Q: What does DFT (PBE) give for MgZnTe2 (space group P-4m2)?
A: The average volume per atom is 32.5 A^3/atom.

Task: estimate the DFT (PBE) result for WGeSi (space group I4mm).
Answer: average volume per atom 14.6 A^3/atom

Task: estimate the GFN1-xTB (tight binding) result for SiGe (space group Pmma) (4 + 4 superlattice).
Answer: average volume per atom 23.0 A^3/atom

Q: What does GFN1-xTB (tight binding) give for Al2PAs (space group P-4m2)?
A: The average volume per atom is 21.4 A^3/atom.

Q: What does PET-OMat-S (machine-learned potential) give for CuPt-ordered In0.5Ga0.5Sb?
A: The average volume per atom is 33.3 A^3/atom.

Q: What does PBE+D3(BJ) give for ordered Mo0.5W0.5Se1.5Te0.5 (space group P3m1, No. 156) (superlattice with 2/2 periodicity)?
A: The average volume per atom is 20.8 A^3/atom.

Q: What does PET-MAD-S 1.6 (machine-learned potential) give for cubic perovskite cesium cadmium tribromide?
A: The average volume per atom is 33.9 A^3/atom.
As measured, CsCdBr3 (Pm-3m) has a volume of 30.28 Å³/atom (diffraction).

Task: estimate the MACE-MPA-0 (machine-learned potential) result for Fe2CoNiB4 (space group Pm) (1 + 1 superlattice).
Answer: average volume per atom 7.8 A^3/atom

Q: What does DFT (LDA) give for ordered Hf0.25Zr0.25Ti0.5Ge (space group Pmm2, No. 25) (superlattice with 1/1 periodicity)?
A: The average volume per atom is 16.7 A^3/atom.

Q: What does SevenNet-0 (machine-learned potential) give for WTeO6 (space group R-3, No. 148) (superlattice with 1/1 periodicity)?
A: The average volume per atom is 12.8 A^3/atom.

Task: estimate the EAM (force field) result for TaAlAg2 (space group Pccm, No. 49) (superlattice with 2/2 periodicity) (remark: doubtful: it relaxed to a cell whose proportions differ from the given one's by over 8%).
Answer: average volume per atom 18.3 A^3/atom

Task: estimate the MACE-MPA-0 (machine-learned potential) result for ordered HgSi0.5Ge0.5N2 (space group P3m1, No. 156) (superlattice with 1/1 periodicity).
Answer: average volume per atom 13.4 A^3/atom

Task: estimate the MACE-MPA-0 (machine-learned potential) result for PbSnSTe (space group R3m, No. 160).
Answer: average volume per atom 30.6 A^3/atom

Q: What does DFT (r2SCAN) give for PdNiGeSi (space group Pmm2, No. 25)?
A: The average volume per atom is 13.6 A^3/atom.

Q: What does DFT (PBE) give for CuAu-ordered GaAs0.5Sb0.5 (space group P-4m2, No. 115)?
A: The average volume per atom is 26.8 A^3/atom.

Q: What does PET-OMAD-S (machine-learned potential) give for Al3Ga3Sb2As4 (space group Pc, No. 7) (superlattice with 2/2 periodicity)?
A: The average volume per atom is 24.8 A^3/atom.